MgCdZn2Te4 in Cm, monoclinic, (001) biaxial strain, ε = +1.5%
functional: PET-OMAD-S (machine-learned potential)
V/N: 31.2 Å³/atom

In2GaAl3N6 in Cm, monoclinic, -0.8% strain applied along the [010] axis
functional: DFT (PBEsol)
largest In–ligand distance in the first coordination shell: 2.166 angstrom
mean transverse strain ε_trans: 0.212 %

ZnTa2O6 in P42/mnm
functional: PET-OMat-S (machine-learned potential)
modulus of rigidity (Hill average): 80.31 GPa
isotropic Young's modulus in the Voigt–Reuss–Hill (VRH) scheme: 210.1 GPa
C11: 240.3 GPa
C12: 144.6 GPa
C13: 135.9 GPa
C33: 344.0 GPa

AgAl3 in Cmmm, orthorhombic, +1.6% strain along [010], no Poisson relaxation
functional: DFT (PBEsol)
electronic density of states near the Fermi level (within about 0.2 eV): 0.354 states/eV per atom

Ga5PAs4 in R3m, rhombohedral, (0001) in-plane biaxial strain of +1.5%, no out-of-plane cell relaxation
functional: DFT (PBEsol)
average nearest-neighbor distance ⟨dNN⟩: 2.441 angstrom
distance from phosphorus to the closest atom in its first coordination shell: 2.369 angstrom
largest P–ligand distance in the first coordination shell: 2.437 angstrom

LaYS3 in P3m1, trigonal, +3.6% strain along [0001], no Poisson relaxation
functional: GW (G0W0 from PBE)
computed energy band gap: 3.40 eV
observed: unstrained LaYS3 (P21/m): band gap 2.0 eV (at an unstated temperature)

Cs3AgS in P6_3/mmc, hexagonal
functional: r2SCAN meta-GGA
a: 8.563 angstrom
c-axis lattice parameter: 8.574 angstrom
crystal density: 3.286 g/cm^3
average nearest-neighbor distance ⟨dNN⟩: 3.478 angstrom

beta-quartz SiO2
functional: BLYP+D3(BJ)
formation energy from the elements: -2.73 eV per atom
observed: SiO2 (alpha quartz, P3121): formation enthalpy -910.94 kJ/mol

Cd4S3Se in P3m1, trigonal, P = 4 GPa
functional: DFT (PBE)
remark: doubtful
total (electronic + ionic) dielectric constant: 9.4

W3MoGeSi7 in Imm2, orthorhombic, (001) biaxial strain, ε = +1.2%
functional: PET-OMat-S (machine-learned potential)
energy relative to the unstrained structure: 5.234 meV per atom
half-trace of the in-plane stress tensor (compression negative): 4.994 GPa

Pt9Al2Ge in P-3m1, trigonal
functional: SevenNet-l3i5 (machine-learned potential)
V/N: 15.3 Å³/atom

PbCuTe2 in P4/mmm, tetragonal
functional: DFT-LDA
remark: doubtful
average vF: 5.361 10⁵ m/s